Task: estimate the r²SCAN result for RuInSr₂O₆ (No. 12).
Answer: average Sr Bader charge 1.63 e, average In Bader charge 1.99 e, average Ru Bader charge 2.14 e and average O Bader charge -1.23 e

Task: estimate the r²SCAN result for TiHf₂ScP₄ (No. 10).
Answer: DOS at the Fermi level (SOC included) 0.36 per eV per atom and cohesive energy with SOC 5.70 eV per atom

Q: What does r2SCAN+SOC give for NiMn₃Hf₂ (No. 166)?
A: The MAE per unit volume is 5.80 MJ/m³, the E_MAE is 0.84 meV per magnetic atom, the anisotropy field is 15 T, the dimensionless magnetic hardness (κ) is 2.77, the theoretical maximum energy product is 189 kJ/m³ and the spin magnetization is 0.97 T.

Task: estimate the r²SCAN result for BaCaLaSbO6 (P-1).
Answer: elastic constant C24 -5.4 GPa, elastic constant C25 -0.3 GPa, elastic constant C26 6.3 GPa, elastic constant C34 -16.1 GPa, elastic constant C35 -4.4 GPa and elastic constant C36 11.5 GPa

Q: What does r2SCAN+rVV10 give for LiBaNpSe3 (Cmcm)?
A: The average volume per atom is 27 Å3/atom.

Q: What does r²SCAN give for ZnAgCa (No. 46)?
A: The spectral extent of optical hyperbolicity is 0.00 eV and the mean interband ε″ (800–2500 nm) is 42.

Q: What does r²SCAN give for Ga₃AuZr₄ (No. 25)?
A: The ħω_p is 3.33 eV, the Fermi velocity v_F (rms) is 3.25 ×10⁵ m/s, the interconnect figure of merit ρλ is 15.4 ×10⁻¹⁶ Ω m², the min. plasma freq. is 1.88 eV, the plasma frequency along the direction where it is highest is 4.40 eV and the ρ_0λ along the best axis is 9.10 ×10⁻¹⁶ Ω m².

Task: estimate the r²SCAN result for ZnCu₃Si (No. 166).
Answer: elastic constant C11 204 GPa, elastic constant C12 102 GPa, elastic constant C13 56.3 GPa, elastic constant C33 215 GPa, elastic constant C44 54.3 GPa and elastic constant C14 -12.7 GPa

Task: estimate the r²SCAN result for AlY₂Si (No. 11).
Answer: formation energy from the elements -0.7 eV per atom

Task: estimate the r²SCAN result for Zr10AuBi6 (P-31m).
Answer: real part ε_1 of the complex permittivity for 633 nm light 1.9 and optical dielectric constant (imaginary part, 633 nm) 18

Task: estimate the r2SCAN+rVV10 result for CaBa₂Te₃ (No. 70).
Answer: m*_DOS (electrons) 0.94 m_0, effective DOS N_c (T = 300 K) 2.3e+19 cm⁻³, energy difference between the first and second conduction bands 0.00 eV, hole effective mass 0.66 m_0, m_dh* 1.0 m_0 and 300 K effective density of valence-band states N_V 2.6e+19 cm⁻³

Q: What does r²SCAN give for Mg10Si3O14F4 (Pnnm)?
A: The non-SOC r2SCAN band gap is 5.90 eV.

Task: estimate the r2SCAN+rVV10 result for Ga2GeAt6 (R3).
Answer: minimum Ga–Ga interatomic distance 2.37 angstrom, first-neighbor distance r(Ga–At) 2.71 angstrom and first-neighbor distance r(Ge–At) 3.13 angstrom

Task: estimate the r2SCAN+rVV10 result for MgIn4S7 (P-3m1).
Answer: V_zz(Mg) 0.174 ×10²¹ V/m², magnesium electric field gradient (EFG) asymmetry parameter 0.00, Mg quadrupolar coupling constant C_Q (absolute value) 0.839 MHz and Mg NQR frequency ν_NQR (highest line) 0.252 MHz

Q: What does r2SCAN+U give for Bi17W3O33 (P1)?
A: The 300 K effective density of valence-band states N_V is 2.1e+20 cm⁻³, the separation of the two highest valence bands in the VBM spin channel is 0.16 eV and the energy distance to the opposite-spin VBM is 0.25 eV.

Q: What does r²SCAN give for Ni₄MgCa₂Sb₃ (No. 115)?
A: The formation energy from the elements is -0.5 eV per atom.

Q: What does r²SCAN give for BiRu₂Y₅ (No. 140)?
A: The Fermi-level density of states is 0.87 per eV per atom.

Q: What does HSE06 give for RuCuO₃ (No. 204)?
A: The calculated band gap is 0.0 eV.

Task: estimate the r2SCAN+rVV10 result for Ba₃Sb₂Se₇ (No. 15).
Answer: elastic constant C46 1.0 GPa

When FeAsS (P21/c) is measured, the bulk modulus is 123 GPa (powder, synchrotron X-ray diffraction in a diamond anvil cell to 28.2 GPa).
Task: estimate the r²SCAN result for FeAsS (P21/c).
Answer: bulk modulus B_0 152 GPa

Q: What does r²SCAN give for Ag₂CaBa (No. 123)?
A: The interband part of Im ε(ω) at a photon energy of 0.5 eV is 42, the interband part of Im ε(ω) at a photon energy of 0.75 eV is 26, the interband part of Im ε(ω) at a photon energy of 1 eV is 14, the interband part of Im ε(ω) at a photon energy of 1.25 eV is 5.6, the interband part of Im ε(ω) at a photon energy of 1.5 eV is 4.3 and the interband part of Im ε(ω) at a photon energy of 2 eV is 11.

Task: estimate the r²SCAN result for Al₃FeCa (No. 221).
Answer: ⟨V_Bader⟩(Ca) 14.5 Å3, ⟨V_Bader⟩(Fe) 37.8 Å3 and ⟨V_Bader⟩(Al) 13.9 Å3

Task: estimate the r2SCAN+rVV10 result for Cd₄CsSb₃ (No. 123).
Answer: spectral reflectance R(λ) at 450 nm 52 %, spectral reflectance R(λ) at 550 nm 49 %, spectral reflectance R(λ) at 633 nm 47 % and spectral reflectance R(λ) at 650 nm 47 %

Task: estimate the r²SCAN result for WYN₃ (No. 6).
Answer: m_h* (10° from a) 0.42 m_0, hole mass along the b-axis 0.48 m_0 and hole eff. mass (10° from ab-plane normal) 2.4 m_0